Task: estimate the DFT-PBEsol result for Cd5S2Se3 (I4/mmm).
Answer: formation energy -0.49 eV/atom

Q: What does DFT-r2SCAN give for VCrC (P-31m)?
A: The volume is 10.2 Å³/atom.

Q: What does MACE-MPA-0 (machine-learned potential) give for rhombohedral AgBiSe2 (R-3m)?
A: The volume is 25.3 Å³/atom.
Experimentally, AgBiSe2 (R-3m) has a volume of 24.77 Å³/atom (diffraction).

Task: estimate the DFT-PBEsol result for In3BiTe2 (I4/mmm).
Answer: density of states within about 0.2 eV of the Fermi level 0.379 states/eV per atom

Q: What does r2SCAN+D4 give for cinnabar-type HgO ((10-10) plane strained biaxially by +1.5%, remaining dimensions unchanged)?
A: The mean electron effective mass is 1.56 m_e.

Task: estimate the PBEsol+DMFT result for Nb4N5 (I4/m, #87).
Answer: largest lasting moment of a d shell in the paramagnet 0.065 μB, largest instantaneous moment of a d shell 1.551 μB and mass enhancement of the quasiparticles 1.073

Task: estimate the GW (G0W0 from HSE06) result for SnS2O8 (C2/m, #12) (at a pressure of 2 GPa).
Answer: theoretical band gap 6.44 eV

Task: estimate the GLLB-SC result for BeCuGaSe3 (Cc, #9) (biaxially strained by +1% in the (001) plane).
Answer: hole mass (harmonic mean over directions) 0.407 m_e

Task: estimate the PET-OMat-S (machine-learned potential) result for Zr2Ta2NbNi (C2/m, #12).
Answer: volume 18.9 Å³/atom

Task: estimate the CHGNet 0.3.0 (machine-learned potential) result for vacancy-ordered double perovskite Cs2TeCl6.
Answer: volume 35.5 Å³/atom
Experimentally, it has a volume of 31.69 Å³/atom (diffraction).

Q: What does DFT-PBEsol give for Mn3Pt4Ni (Cmmm)?
A: The formation energy is -0.33 eV/atom.

Task: estimate the DFT-PBEsol result for NiPtRu6 (P4/nmm).
Answer: volume 13.2 Å³/atom

Q: What does WC give for Ag2MgSiO4 (I-4, #82) (at a pressure of 4 GPa)?
A: The volume is 12.5 Å³/atom.

Task: estimate the rev-vdW-DF2 result for ZrScGa4 (P6/mmm) (remark: doubtful: it includes the strain energy of another functional's geometry).
Answer: formation energy -0.51 eV/atom

Task: estimate the DFT-PBEsol result for GaAl3N2P2 (P3m1, #156) (biaxially strained by +1.5% in the (11-20) plane).
Answer: energy relative to the unstrained cell 4.593 meV/atom and mean in-plane stress, positive in tension 3.014 GPa

Task: estimate the WC result for HfTi3Si2C6 (P3m1, #156).
Answer: theoretical smallest direct gap 0.822 eV